{"compound": "β-AgI", "space_group": "P63mc", "system": "at 4 GPa", "method": "GFN1-xTB (tight binding)", "computed band gap [eV]": 2.64, "lab value": "AgI (P63mc) at ambient pressure: band gap = 2.8 eV"}
{"compound": "ordered In0.5Al0.5N", "space_group": "P3m1, trigonal", "system": "(10-10) plane strained biaxially by -3.6%", "method": "PBEsol", "shear modulus (Hill average) [GPa]": 70.43, "Young's modulus (Hill average) [GPa]": 188.3, "energy relative to the unstrained cell [meV/atom]": 33.89, "mean in-plane stress, positive in tension [GPa]": -11.82, "Poisson's ratio (Hill average)": 0.337}
{"compound": "HfSiC2", "space_group": "P3m1, trigonal", "system": "(0001) plane strained biaxially by -0.8%", "method": "optB88-vdW", "computed band gap [eV]": 1.10}
{"compound": "L12 LaPd3", "space_group": "Pm-3m", "method": "AM05", "lowest optical phonon at the zone centre (negative if imaginary) [cm⁻¹]": 104.2}
{"compound": "KBa", "space_group": "Pm-3m, cubic", "method": "PET-OMAD-S (machine-learned potential)", "highest zone-centre vibration of the computed cell [cm⁻¹]": 91.88, "energy of mixing from K and Ba in the Im-3m structure [meV/atom]": 113.3}
{"compound": "Cs2AgSbCl6 double perovskite", "space_group": "Fm-3m", "method": "r2SCAN", "volume [Å³/atom]": 30.6, "lab value": "volume = 30.32 Å³/atom (213 K, diffraction)"}
{"compound": "α-Zr", "method": "PBEsol", "lattice constant a [Å]": 3.182, "lattice constant c [Å]": 5.125, "density [g/cm³]": 6.744, "mean distance to the nearest neighbour [Å]": 3.153, "shortest distance from Zr to another atom [Å]": 3.153, "lab value": "a = 3.23, c = 5.15 Å (hcp, polycrystal, 97.6% purity, textured), density = 6.5 g/cm³ (α)"}
{"compound": "wurtzite ZnO", "system": "+1% strain applied along the [0001] axis", "method": "LDA+U", "energy relative to the unstrained cell [meV/atom]": 0.416}
{"compound": "rorisite (CaFCl)", "system": "under 2 GPa pressure", "method": "GW (G0W0@PBEsol)", "computed band gap [eV]": 8.79}
{"compound": "Y2MgB6", "space_group": "R-3m", "method": "LDA", "remark": "doubtful: it includes the strain energy of another functional's geometry", "energy of mixing from YB2 and MgB2 in the P6/mmm structure [meV/atom]": 33.28}
{"compound": "graphite (C)", "space_group": "P6_3/mmc, hexagonal", "system": "(0001) plane strained biaxially by +1.2%", "method": "GFN1-xTB (tight binding)", "energy relative to the unstrained cell [meV/atom]": 11.14, "mean in-plane stress, positive in tension [GPa]": 16.93}
{"compound": "Mg3SbAs", "space_group": "C2/m", "method": "PET-OMAD-S (machine-learned potential)", "shear modulus (Hill average) [GPa]": 20.42, "Young's modulus (Hill average) [GPa]": 53.59, "highest zone-centre vibration of the computed cell [cm⁻¹]": 312.0, "Poisson's ratio (Hill average)": 0.312, "longitudinal speed of sound in a polycrystal [km/s]": 4.423, "transverse speed of sound in a polycrystal [km/s]": 2.312}
{"compound": "hexagonal TiB2", "system": "-1.2% strain applied along the [1-100] axis", "method": "PBEsol", "phonon-limited resistivity at 300 K [μΩ cm]": 6.1, "lab value": "unstrained TiB2 (P6/mmm): resistivity = 9 μΩ cm (298 K, probably sintered sample)"}
{"compound": "L12 TaCo3", "space_group": "Pm-3m, cubic", "system": "+2% strain applied along the [001] axis", "method": "revPBE", "computed band gap [eV]": 0.00}
{"compound": "rock salt SrS", "method": "r2SCANh", "computed band gap [eV]": 3.44, "lab value": "band gap = 4.32 eV (an indirect gap, at an unstated temperature)"}
{"compound": "B2 ScAg", "space_group": "Pm-3m, cubic", "method": "WC", "volume [Å³/atom]": 19.4, "lab value": "volume = 19.86 Å³/atom (diffraction)"}
{"compound": "LiNi2Sn", "space_group": "Fm-3m", "method": "r2SCAN", "energy of formation [eV/atom]": -0.24}
{"compound": "TaW2CN2", "space_group": "P-6m2, hexagonal", "method": "PET-MAD-S 1.6 (machine-learned potential)", "bulk modulus [GPa]": 291}
{"compound": "zinc blende FeN", "space_group": "F-43m, cubic", "method": "PBEsol", "computed band gap [eV]": 0.00}
{"compound": "HfWNbC3", "space_group": "P3m1, trigonal", "method": "PET-OMAD-S (machine-learned potential)", "lowest optical phonon at the zone centre (negative if imaginary) [cm⁻¹]": 96.42}
{"compound": "B2PSb", "space_group": "R3m, rhombohedral", "system": "under biaxial strain of +3% in the (0001) plane, other dimensions fixed", "method": "PBEsol", "lowest optical phonon at the zone centre (negative if imaginary) [cm⁻¹]": 147.9}
{"compound": "NaCl-type LaP", "method": "PBEsol", "Poisson's ratio (Hill average)": 0.251, "longitudinal speed of sound in a polycrystal [km/s]": 5.148, "transverse speed of sound in a polycrystal [km/s]": 2.968, "elastic Debye temperature [K]": 328.3}
{"compound": "ordered Mg0.5Zn0.5O", "space_group": "R3m, rhombohedral", "system": "+1.5% strain applied along the [11-20] axis", "method": "PBEsol", "volume [Å³/atom]": 11.9}
{"compound": "Cd4TeSe3", "space_group": "P-43m", "method": "PET-OMAD-S (machine-learned potential)", "bulk modulus [GPa]": 48}
{"compound": "ordered Ta0.5Nb0.5RuSb", "space_group": "P-4m2, tetragonal", "method": "PET-OMAD-S (machine-learned potential)", "volume [Å³/atom]": 19.1}
{"compound": "ScInGaN3", "space_group": "P3m1", "method": "PBEsol", "lowest optical phonon at the zone centre (negative if imaginary) [cm⁻¹]": 110.2, "mean electronic relative permittivity": 9.469, "mean linear thermal expansion coefficient at 300 K [10⁻⁶/K]": 10.62, "thermal expansion coefficient across the c axis at 300 K [10⁻⁶/K]": 10.56, "thermal expansion coefficient along the c axis at 300 K [10⁻⁶/K]": 10.75, "mean Grüneisen parameter at 300 K": 2.142}
{"compound": "ordered Sn0.5Si0.5O2", "space_group": "I-4, tetragonal", "system": "with the lattice vectors of GeSiO4", "method": "r2SCAN", "remark": "doubtful", "hole mass (harmonic mean over directions) [m_e]": 3.108}
{"compound": "HT-LiCoO2", "method": "PW91", "computed smallest direct gap [eV]": 1.190}
{"compound": "half-Heusler TiPtSn", "space_group": "F-43m, cubic", "method": "LAK", "energy of formation [eV/atom]": -0.88}
{"compound": "VNb2CN2", "space_group": "I4/mmm, tetragonal", "method": "PBEsol", "energy of formation [eV/atom]": -0.96}
{"compound": "Ta2NbN3", "space_group": "P-6m2, hexagonal", "method": "r2SCAN+rVV10", "remark": "doubtful: it includes the strain energy of another functional's geometry", "energy of formation [eV/atom]": -1.40}
{"compound": "TiAgIr2", "space_group": "P4/mmm", "method": "r2SCAN", "volume [Å³/atom]": 14.9}